In7Te10 (R32): calculated and measured properties

Lattice constant c: measured: 18.91 Å (diffraction) | calculated: r2SCAN meta-GGA 19.21 Å; DFT (PBE) 19.36 Å; HSE06 hybrid DFT 19.19 Å; DFT (PBEsol) 18.88 Å
Volume: measured: 35.52 Å³/atom (diffraction) | calculated: MACE-MPA-0 (machine-learned potential) 39.53 Å³/atom; PET-MAD-S 1.6 (machine-learned potential) 37.45 Å³/atom; HSE06+D3 33.99 Å³/atom; DFT (PBEsol) 35.41 Å³/atom; SevenNet-l3i5 (machine-learned potential) 39.73 Å³/atom; PET-OMat-S (machine-learned potential) 39.14 Å³/atom; DFT (PBE) 39.21 Å³/atom; r²SCAN+rVV10 36.32 Å³/atom; r2SCAN meta-GGA 38.02 Å³/atom; HSE06 hybrid DFT 38.28 Å³/atom
Lattice constant a: measured: 14.873 Å (diffraction) | calculated: DFT (PBEsol) 14.86 Å; HSE06 hybrid DFT 15.32 Å; DFT (PBE) 15.44 Å; r2SCAN meta-GGA 15.27 Å